{"compound": "MoFeB8 (molybdenum iron boride)", "space_group": "C2/m", "method": "PET-OMat-S (machine-learned potential)", "atomic volume [Å³/atom]": 7.9}
{"compound": "MnB2", "space_group": "P6/mmm", "system": "+0.75% biaxial strain in the (0001) plane", "method": "AM05", "electronic DOS in a window of about ±0.4 eV centered on the Fermi energy [states/eV per atom]": 0.276, "maximum local spin moment [μ_B]": 2.187, "experimental value": "unstrained MnB2 (P6/mmm): ordered moment 2.6 μB (powder, for Mn, neutron diffraction)"}
{"compound": "ordered PtNiGe0.5Si1.5", "space_group": "Pm", "system": "+2% uniaxial strain along [100]", "method": "PBEsol", "unit-cell parameter a [Å]": 5.501, "unit cell dimension b [Å]": 3.427, "c-axis lattice parameter [Å]": 5.809, "density [g/cm^3]": 10.07, "average nearest-neighbor distance [Å]": 2.347, "shortest Pt nearest-neighbour distance [Å]": 2.381}
{"compound": "ordered Si0.5Ge0.5", "space_group": "P3m1", "system": "+1% uniaxial strain along [0001]", "method": "PW91", "calculated smallest valence-to-conduction band gap at the same k-point [eV]": 0.770}
{"compound": "fluorite-type CoSi2", "system": "+1.5% uniaxial strain along [110]", "method": "r2SCAN", "electronic DOS in a window of about ±0.2 eV centered on the Fermi energy [states/eV per atom]": 0.316, "mean Fermi velocity ⟨vF⟩ [10⁵ m/s]": 7.896}
{"compound": "intermetallic Mn6FeCu", "space_group": "Pm-3", "method": "PBE", "remark": "doubtful", "electronic DOS in a window of about ±0.2 eV centered on the Fermi energy [states/eV per atom]": 1.291, "Voigt–Reuss–Hill shear modulus [GPa]": 92.98, "polycrystalline Young's modulus (Hill) [GPa]": 249.6, "elastic constant C11 [GPa]": 461.9, "elastic constant C12 [GPa]": 165.0, "elastic constant C44 [GPa]": 67.35}
{"compound": "ordered Hf0.2Zr0.8S2", "space_group": "R-3m", "method": "MACE-MPA-0 (machine-learned potential)", "atomic volume [Å³/atom]": 18.5}
{"compound": "ordered CuGa0.5Al0.5O2", "space_group": "P-3m1", "method": "MACE-MPA-0+D3(BJ) (machine-learned potential)", "remark": "without LO-TO splitting", "ω_max(Γ) [cm^-1]": 748}
{"compound": "ordered Sn0.25Ge0.75S0.5Se0.5", "space_group": "Imm2", "method": "PBE", "unit-cell parameter a [Å]": 5.692, "unit cell dimension b [Å]": 5.738, "c-axis lattice parameter [Å]": 11.79, "density [g/cm^3]": 4.819, "average nearest-neighbor distance [Å]": 2.564, "shortest S nearest-neighbour distance [Å]": 2.412}
{"compound": "SrSnBi2", "space_group": "I4/mmm", "system": "-1.6% uniaxial strain along [110]", "method": "PBEsol", "atomic volume [Å³/atom]": 30.0}
{"compound": "KLaTi2O6", "space_group": "Fm-3m", "method": "r2SCAN", "Poisson's ratio νH in the Hill approximation": 0.251, "longitudinal wave speed cL in a polycrystal [km/s]": 8.269, "transverse elastic wave velocity in the polycrystal [km/s]": 4.770, "elastic-constant Debye temperature TD [K]": 691.1}
{"compound": "wurtzite InN", "space_group": "P63mc", "system": "at 3 GPa", "method": "PBEsol", "atomic volume [Å³/atom]": 15.2, "experimental value": "InN (P63mc) at ambient pressure: volume 15.39 Å³/atom (diffraction)"}
{"compound": "monoclinic KO3Cl", "method": "LDA", "E_f [eV/atom]": -1.00, "experimental value": "formation enthalpy -0.82444 eV/atom (298.15 K)"}
{"compound": "MgZnO2", "space_group": "P3m1", "method": "HSE06", "calculated smallest valence-to-conduction band gap at the same k-point [eV]": 3.412, "experimental value": "MgZnO2 (alloy, P63mc): band gap 4.5 eV (film)"}
{"compound": "SnSi3C4", "space_group": "P3m1", "method": "PBEsol", "atomic volume [Å³/atom]": 11.7}
{"compound": "MgZnSiO4", "space_group": "Imma", "system": "-1.2% uniaxial strain along [001]", "method": "PBEsol", "unit-cell parameter a [Å]": 5.723, "unit cell dimension b [Å]": 5.812, "c-axis lattice parameter [Å]": 8.015, "density [g/cm^3]": 4.529, "average nearest-neighbor distance [Å]": 1.779, "shortest O nearest-neighbour distance [Å]": 1.668}
{"compound": "PbHfO2S", "space_group": "P4/mmm", "system": "at 12 GPa", "method": "LDA", "calculated smallest valence-to-conduction band gap at the same k-point [eV]": 1.225}
{"compound": "MoSn2S3Se3", "space_group": "Cm", "method": "r2SCAN+rVV10", "Mo-site bond length averaged over the 6 nearest neighbours [Å]": 2.511}
{"compound": "intermetallic Fe5Ni3", "space_group": "Cmmm", "method": "EAM (force field)", "remark": "doubtful: it relaxed to a cell whose proportions differ from the given one's by over 8%", "min. optical phonon freq. at Γ (imag. as negative) [cm^-1]": 85.81}
{"compound": "intermetallic Li2AuAgZn2", "space_group": "P-6m2", "method": "RPBE", "remark": "doubtful: it includes the strain energy of another functional's geometry", "E_f [eV/atom]": -0.28}
{"compound": "ordered Ta0.25Nb0.75Sb", "space_group": "Pmm2", "system": "at 1.5 GPa", "method": "PBE", "atomic volume [Å³/atom]": 21.2}
{"compound": "CoNiAl", "space_group": "F-43m", "method": "LAK", "magnetization M [Bohr magnetons per atom]": 0.73}
{"compound": "GaAlP2", "space_group": "P3m1", "method": "r2SCAN", "atomic volume [Å³/atom]": 20.4}
{"compound": "gray selenium (Se)", "system": "+1% uniaxial strain along [0001]", "method": "PBE+D3(BJ)", "average Poisson strain [%]": -0.552}